Computed values

rock-salt strontium oxide | rigid-ion Morse (force field) | maximum zone-centre phonon frequency ω_max of the modelled cell 428.4 cm⁻¹
Al3P2As (P3m1), Se substituting for P (site 4 of 4), 1 in 16 | LAK | theoretical maximum gap around the Fermi energy 1.874 eV | theoretical energy gap between occupied and unoccupied states 0.000 eV
AlB2-type tantalum diboride, substitutional Zr on the Ta site, +0.75% biaxial strain in the (0001) plane, 1/8 doping | DFT (PBE) | ΔE_sub -1.24 eV
protactinium diantimonide (PaSb2) (P4/nmm), (1 0 0) slab, t_film = 8.6 Å | DFT (r2SCAN) | ionisation energy 4.54 eV
ordered Si2.5Ge0.5N4 (Pm), substitutional O on the N site (site 1 of 8), 1/16 substitution | PBE+D3 (remark: doubtful: it includes the strain energy of another functional's geometry) | ΔE_sub 0.16 eV
GaAl5As6 (Pmm2) | DFT (PBE) | low-frequency dielectric constant 12.3
CuPt-type In0.5Al0.5P | DFT (LDA) | theoretical maximum gap around the Fermi energy 1.249 eV | theoretical energy gap between occupied and unoccupied states 1.249 eV [lab value: In0.5Al0.5P (alloy, F-43m): smallest direct gap = 2.69 eV (film, 5 K)]
zinc-blende InP (F-43m), (110) surface, 8.4 Å film | DFT (PBE) | average nearest-neighbor distance 2.554 Å | slab thickness d between the centres of the outermost atoms 6.804 Å | separation of the closest pair of atoms 2.544 Å
TiSn2Se6 (P-3m1), substitutional In on the Sn site, with 12.5% indium | r2SCAN+D3(BJ) (remark: doubtful: the moment doesn't fit the electron count, so bands are partly filled on this k-mesh) | cell spin magnetic moment 0.778 Bohr magnetons | largest single-site spin moment (m_max) 0.100 Bohr magnetons
zinc-blende gallium antimonide | DFT (PBE) | formation enthalpy -0.17 eV atom⁻¹ [lab value: formation enthalpy = -41.9 kJ/mol]
LiCrO2 (C2/m), neutral Cr-on-Li antisite, 32-atom cell | WC (remark: doubtful: the moment doesn't fit the electron count, so bands are partly filled on this k-mesh) | cell spin magnetic moment 4.142 Bohr magnetons | largest single-site spin moment (m_max) 3.546 Bohr magnetons
D019 Ti3Sn, neutral Sn-on-Ti antisite defect, supercell of 24 atoms, under tin-rich conditions | DFT (PBEsol) | E_f -0.04 eV
CaPd5 (P6/mmm) | AM05 | average DOS within approximately ±0.4 eV of the Fermi level 0.817 states/eV per atom
Sc4SeTe2S3, sheet | DFT (PBE) (remark: doubtful) | electron affinity (EA) 4.73 eV
indium bismuthide (InBi) (P4/nmm), (0 0 1) slab, t_film = 10.0 Å | DFT (PBE) | average nearest-neighbor distance 3.102 Å | slab thickness d between the centres of the outermost atoms 8.710 Å | separation of the closest pair of atoms 3.079 Å
(1 0 0) ordered Si0.5Ge0.5 surface (Pmma), d_slab = 4.0 Å, hydrogen termination | DFT (PBE) | ionisation energy 5.05 eV
In5GaAsP2Sb3 (Pm) | DFT (PBEsol) | formation enthalpy -0.10 eV atom⁻¹
Cs3KAg2Bi2 (Pm) | SevenNet-0 (machine-learned potential) (remark: doubtful: it relaxed to a cell whose proportions differ from the given one's by over 8%) | VRH shear modulus G 4.43 GPa | Young's modulus (Voigt–Reuss–Hill average) 11.70 GPa | maximum zone-centre phonon frequency ω_max of the modelled cell 168.0 cm⁻¹ | K2AgBi–Cs2AgBi mixing energy (Cmcm endmembers as reference) 7.115 meV/atom | Poisson's ratio νH in the Hill approximation 0.321 | longitudinal wave velocity of the polycrystalline aggregate 1.815 km s⁻¹
TlAlBr4 (P-1) | rev-vdW-DF2 | V/N 29.7 Å³ per atom
ordered In0.5Ga0.5Se, neutral vacant In site in a sheet, supercell of 32 atoms | DFT (PBE) | z_max − z_min of the atomic positions 5.178 Å | mean radial shift ⟨Δr⟩ of the defect's first neighbours (negative if inward) 0.012 Å | maximum change in position of a host atom 0.779 Å
Sn5SiGe6 (P31m), substitutional P on the Ge site (site 1 of 3), 1/18 substitution | DFT (r2SCAN) | lattice parameter along the a axis 7.382 Å | length of lattice vector c 6.964 Å | average nearest-neighbor distance at the 4-coordinate dopant site 2.584 Å | relative change in mean atomic volume 0.053 %
α-LiH2N (I-4), neutral Li vacancy (14-fold site), 32-atom cell, from the pure elements | PET-OMat-S+D3(BJ) (machine-learned potential) | E_f 3.21 eV
beta-Ga2O3 (C2/m) | DFT (LDA) | theoretical Eg 2.10 eV [lab value: band gap = 4.8 eV]
ZrSe3 (P21/m) | DFT (r2SCAN) (remark: doubtful: it includes the strain energy of another functional's geometry) | formation enthalpy -1.22 eV atom⁻¹